{"formula": "L10 FePd", "sg": "P4/mmm, #123", "expt.": "FePd (alloy, Fm-3m): saturation moment per atom 1.685 μB (magnetic induction)", "xc": "DFT (PBE)", "net magnetization [μB per atom]": 1.6}